Q: What does PBEsol give for Ga2GeTe (space group I-42d, tetragonal)?
A: The average volume per atom is 26.3 Å3/atom.

Task: estimate the LDA result for Sb2O3 (space group Fdd2, orthorhombic).
Answer: average volume per atom 21.6 Å3/atom
Experiment gives Sb2O3 (Fd-3m) a volume of 17.34 Å³/atom (diffraction).

Task: estimate the PBEsol result for V4MoC4 (space group I4/m, tetragonal).
Answer: average volume per atom 9.8 Å3/atom

Task: estimate the PBE0 result for Li2CaCl2Br2 (space group Cmmm, orthorhombic).
Answer: average volume per atom 24.2 Å3/atom

Q: What does WC give for ordered Cs0.5Rb0.5Br (space group P-6m2, hexagonal) ((3+3) SL)?
A: The average volume per atom is 43.3 Å3/atom.

Q: What does LDA give for Ca2AuAl7 (space group P4mm, tetragonal)?
A: The average volume per atom is 19.5 Å3/atom.

Task: estimate the PET-OMat-S (machine-learned potential) result for Li2AuAs (space group P63/mmc, hexagonal).
Answer: average volume per atom 17.2 Å3/atom

Task: estimate the r2SCAN+D3(BJ) result for Sr4OSe3 (space group R-3m).
Answer: average volume per atom 26.5 Å3/atom

Q: What does HISS give for RbCdIrBrCl5 (space group P1, triclinic)?
A: The average volume per atom is 30.6 Å3/atom.

Task: estimate the mBEEF result for ordered TiPtSi0.5Ge0.5 (space group P-4m2, tetragonal).
Answer: average volume per atom 16.8 Å3/atom

Q: What does PBEsol give for Ni5Ag (space group Cmmm, orthorhombic)?
A: The average volume per atom is 11.4 Å3/atom.

Task: estimate the WC result for LiCdPTe4 (space group I-4, tetragonal).
Answer: average volume per atom 32.2 Å3/atom

Q: What does r²SCAN give for Cs2MnI5Br (space group I4mm, tetragonal)?
A: The average volume per atom is 41.3 Å3/atom.

Task: estimate the PET-OMat-S (machine-learned potential) result for Na2LiIrBr6 (space group P-3m1, trigonal).
Answer: average volume per atom 31.1 Å3/atom

Q: What does PBEsol give for AgAuIn2Se4 (space group I-4)?
A: The average volume per atom is 27.2 Å3/atom.

Task: estimate the PBEsol result for BeZnTe2 (space group R3m, rhombohedral) (under biaxial strain of -1.2% in the (0001) plane).
Answer: average volume per atom 24.5 Å3/atom